GaN, biaxial ε_∥ = +1%, (0001) plane / PET-OMAD-S (machine-learned potential) / volume per atom: 11.6 A^3/atom; vs measured: unstrained GaN (P63mc): volume 11.52 Å³/atom (diffraction)
trigonal W4SSe7 [P3m1], biaxial ε_∥ = -2.4%, (0001) plane / PBE+D3(BJ) / volume per atom: 18.8 A^3/atom
fcc Fe / PBE+rVV10L / K_0: 217 GPa; vs measured: bulk modulus 127 GPa (fcc, zero-pressure value from linear pressure fit, synchrotron X-ray diffraction)
orthorhombic AlB5N4P2 [Amm2] / GFN1-xTB (tight binding) / volume per atom: 12.4 A^3/atom
monoclinic SnGe3TeSe3 [Pm], biaxial ε_∥ = +1.6%, (001) plane / rVV10 / unit-cell parameter a: 4.635 Å / cell parameter along the b axis: 4.171 Å / unit cell dimension c: 11.56 Å / density: 5.212 g cm⁻³ / nearest-neighbor distance averaged over all atoms: 2.669 Å / smallest first-neighbour distance of tellurium: 2.821 Å
rhombohedral InGaNAs [R3m] / PET-OMat-S (machine-learned potential) (remark: without LO-TO splitting) / ω_max(Γ): 493 cm^-1
PbAl2ZrO6 [R32] / PBE / calculated minimum direct band gap: 2.822 eV
cubic InBr [Pm-3m] / LDA / volume per atom: 27.8 A^3/atom; vs measured: InBr (Cmcm): volume 32.67 Å³/atom (diffraction)
trigonal ZrSiC2 [P3m1] / r²SCAN / formation enthalpy: -0.16 eV/atom
SiSn [Fm-3m], -1.5% biaxial strain in the (001) plane / GFN1-xTB (tight binding) / strain-induced change in total energy: 8.535 meV per atom / average in-plane normal stress (+ tensile, − compressive): -4.871 GPa
InGaSe2, nanosheet, uniaxial ΔL/L_0 = +0.8% along the in-plane direction orthogonal to a shortest lattice vector / PET-OMat-S (machine-learned potential) / strain-induced change in total energy: 0.341 meV per atom / in-plane uniaxial stress (+ tensile, − compressive): 0.398 N/m
rhombohedral Li4CaCdGe2 [R-3m], biaxial ε_∥ = -2%, (0001) plane / SevenNet-0 (machine-learned potential) / strain-induced change in total energy: 3.178 meV per atom / average in-plane normal stress (+ tensile, − compressive): -1.391 GPa
trigonal CdZnO2 [P3m1] / PBEsol / volume per atom: 13.8 A^3/atom
rhombohedral SrAl2ZrO6 [R32] / B3LYP / calculated energy gap: 5.38 eV
tetragonal LiInCl2 [P4/mmm] / PET-OMat-S (machine-learned potential) / formation enthalpy: -1.26 eV/atom
trigonal Zr3V2S2Se8 [P3m1] / LDA / density of states within about 0.4 eV of the Fermi energy: 0.472 states/eV per atom / spin polarization ratio near the Fermi energy: 45.94 % / maximum spin magnetic moment on a single atom: 1.128 Bohr magnetons